SevenNet-l3i5 (machine-learned potential) predicts that Cs4SeSO6 (P3m1) has an average volume per atom of 25.2 Å3/atom.
WC gives the (110) surface of Ti2TaNi (P4/mmm) (8.4 Å film) (remark: doubtful: it includes the strain energy of another functional's geometry) a surface energy of 2.22 J/m².
HSE06 predicts that substitutional Hf on the Ta site (site 2 of 2) in triclinic TaBiO4 (sublattice concentration 1/4) has a calculated maximum bandgap in the neighbourhood of the Fermi energy of 2.875 eV, a calculated energy gap between occupied and unoccupied states of 0.831 eV, a total magnetic moment per cell of 1 μ_B and a highest spin moment of any atom of 0.238 μ_B. Experimentally, undoped TaBiO4 (P-1) has a band gap of 2.77 eV (powder, UV-visible diffuse reflectance).
PET-OMAD-S (machine-learned potential) predicts that Al3In2P3Sb2 (R3m) (remark: without LO-TO splitting) has a highest phonon wavenumber at q = 0 (without LO–TO splitting) of 418 1/cm.
PBEsol+DMFT predicts that a neutral vacant Cr site (site 2 of 2) in NbTi2Cr2N5 (I4mm) (50-atom host supercell) (remark: not the ground state) has a largest lasting magnetic moment of any d shell in the paramagnetic regime of 2.798 μ_B and a largest equal-time local magnetic moment of any d shell of 3.061 μ_B.
HSE06 gives substitutional Au on the Mn site in MnPbNa2Cl6 (R3) (sublattice concentration 1/4) (remark: doubtful: the run may have ended in a false, metastable or unconverged electronic or spin state) a calculated maximum bandgap in the neighbourhood of the Fermi energy of 2.955 eV and a calculated energy gap between occupied and unoccupied states of 0.000 eV.
HSE12s gives Mo substituting for W in WH (P-3m1) (1 in 18) an average DOS within approximately ±0.4 eV of the Fermi level of 0.301 states/eV per atom.
vdW-DF-cx predicts that L12 Pt3Cr(311) (Pm-3m) (5.8 Å thick) (remark: doubtful: it includes the strain energy of another functional's geometry) has a surface energy of 2.74 J/m².
LDA gives a two-dimensional structure of ZrS2 (R-3m) (2-layer slab) a cleavage energy E_cl of 0.16 J/m².
PET-OMat-S (machine-learned potential) gives NiB4(11-20) (R-3m) (7.2 Å thick) a surface energy of 2.01 J/m².
PBEsol+SOC gives AgPd8Fe2 (C2/m) a net magnetic moment μ of 0.78 μB/atom.
r2SCAN predicts that a neutral vacant Au site in AuRhFe2 (P4/mmm) (32-atom supercell, elemental reference states) has a ΔE_f of 2.10 eV.
r2SCAN gives the (100) surface of Sc4Ru3Fe (I4/mmm) (4.5 Å film) a net magnetic moment μ of 0.43 μB/atom.
r2SCAN predicts that Ti4SiBi2(101) (I4/mcm) (6.6 Å thick) has an average DOS within approximately ±0.2 eV of the Fermi level of 0.999 states/eV per atom.
PBEsol gives ZnCd4S4Te(11-20) (R3m) (6.2 Å thick) an electron affinity χ of 4.01 eV.
r2SCAN+SOC gives the (010) surface of Pd5Au (C2/m) (4.1 Å film) a work function Φ of 4.50 eV.